crystal  symmetry  case  functional  result  measured
Ni8U  I4/mmm, tetragonal  -  r2SCAN  shear modulus 64 GPa; Young's modulus of elasticity 175 GPa  -
Sc2MgO  P63/mmc  (20-21) surface  r2SCAN  surface energy σ 1.1 J/m^2  -
CdMg4Te5(132) slab  I-4, tetragonal  -  r2SCAN  surface energy σ 0.4 J/m^2  -
Sr2CdWO6  P21/c  neutral O vacancy  r2SCAN  M_tot(with vacancy) − M_tot(pristine) 0.00 μB  -
FeMn3Si4  R3, rhombohedral  -  r2SCAN  V/N 12 Å³/atom  -
CrRu3  P63/mmc  (0001) surface  r2SCAN  vacuum work function 4.6 eV  -
Ru2Zr(11-22) slab  P63/mmc, hexagonal  -  r2SCAN  surface energy σ 2.5 J/m^2  -
Cd2SeS  I-42d  -  r2SCAN  high-frequency dielectric constant ε_∞ (r2SCAN) 6.01  -
defect chalcopyrite Al2CdTe4  -  -  r2SCAN  bulk modulus 30 GPa  -
Hf6Co7Al16  Fm-3m  -  r2SCAN+rVV10  bulk modulus 147 GPa  -
As2GeK2  Ibam, orthorhombic  -  HSE06+D3  V/N 29 Å³/atom  volume = 30.58 Å³/atom (diffraction)
As2O12STaY  Cc, monoclinic  -  DD-r2SCANH with spin-orbit coupling  calculated E_g 7.1 eV  -